Computed values

Q: What does PET-OMat-S (machine-learned potential) give for Mg5S4Se (No. 12)?
A: The volume per atom is 18 Å^3/atom.

Q: What does PBEsol give for WMo (No. 11)?
A: The volume per atom is 16 Å^3/atom.

Q: What does PBE0-1/3 give for In4P3Sb (No. 156)?
A: The volume per atom is 27 Å^3/atom.

Experimentally, AlPO4 (P3221) has a volume of 12.88 Å³/atom (298 K, diffraction).
Task: estimate the LDA result for CrVO4-type AlPO4.
Answer: volume per atom 9 Å^3/atom

Task: estimate the PET-OMat-S (machine-learned potential) result for Mn2NiPt9 (P-3m1).
Answer: volume per atom 15 Å^3/atom

Q: What does PBEsol give for Ti3C2Ga MAX phase?
A: The volume per atom is 12 Å^3/atom.

Task: estimate the r²SCAN result for Hf6TaNbAl4 (No. 12).
Answer: volume per atom 19 Å^3/atom

Q: What does HSE06 give for Ca2S3O3 (No. 5)?
A: The volume per atom is 18 Å^3/atom.

Q: What does HSE06 give for Ca2MgN2 (No. 12) (biaxially strained by -1% in the (001) plane)?
A: The volume per atom is 17 Å^3/atom.

Task: estimate the WC result for MoWGe4 (No. 65).
Answer: volume per atom 15 Å^3/atom

Task: estimate the HSE06 result for CaAsH (No. 11).
Answer: volume per atom 19 Å^3/atom

Q: What does HSE06 give for LiLuTe2 (No. 156)?
A: The volume per atom is 30 Å^3/atom.

Q: What does PBEsol give for ScZn3GaSe6 (R3m)?
A: The volume per atom is 23 Å^3/atom.

Q: What does vdW-DF-cx give for La2TaVO8 (No. 119)?
A: The volume per atom is 16 Å^3/atom.

In experiments on unstrained ZrN (Fm-3m), the volume is 11.99 Å³/atom (diffraction).
Task: estimate the r²SCAN result for rock-salt ZrN (Fm-3m) (-1.2% uniaxial strain along [001]).
Answer: volume per atom 12 Å^3/atom

Q: What does HSE06 give for NiAs-type ScTe (No. 194) (biaxially strained by +1% in the (11-20) plane)?
A: The volume per atom is 26 Å^3/atom.